Calculated properties

* ReSe4W, free-standing 2D crystal, biaxial in-plane strain ε = +3.6%: DFT-r2SCAN calculated VBM–CBM gap 0.00 eV
* ordered WS0.5Se1.5 (space group No. 31), [100], [010] shear strain component = +3.6%: DFT (LDA) (remark: doubtful: the k-points may have missed a band edge, or a crossing of bands) calculated VBM–CBM gap 0.94 eV
* NaBa2LaTi4O12 (space group P-42m), on the lattice of NaPb2LaTi4O12: revPBE calculated VBM–CBM gap 1.82 eV
* ordered W0.5Mo0.5Te2 (space group No. 11), under biaxial strain of -1.2% in the (001) plane: rVV10 calculated VBM–CBM gap 0.00 eV
* GaP2Sb (space group No. 156): DFT-PBEsol calculated VBM–CBM gap 0.00 eV
* GaCdInO4 (space group R3m), at 7.5 GPa: DFT-HSE06 calculated VBM–CBM gap 2.41 eV
* Cd2HgTe3 (space group No. 119): DFT-PBE calculated VBM–CBM gap 0.29 eV
* ZnTe (space group F-43m), -0.75% biaxial strain in the (001) plane: GW (G0W0 from PBE) calculated VBM–CBM gap 1.97 eV [measured: unstrained ZnTe (F-43m): band gap 2.3 eV (300 K)]
* InN3SiZn (space group No. 9), +2.4% biaxial strain parallel to (001), zero out-of-plane strain: HSE06@PBE calculated VBM–CBM gap 2.57 eV
* SSeSn3Te (space group No. 107), in the unit cell of Ge3SSeTe: DFT-PBEsol calculated VBM–CBM gap 0.00 eV
* SSeW (space group No. 187): DFT (LDA) calculated VBM–CBM gap 0.84 eV [measured: SSeW (P3m1): optical gap 1.9 eV (film, 1 layer, 0 K, photoluminescence)]
* O2SnZn (space group No. 25): HSE06@PBE calculated VBM–CBM gap 1.94 eV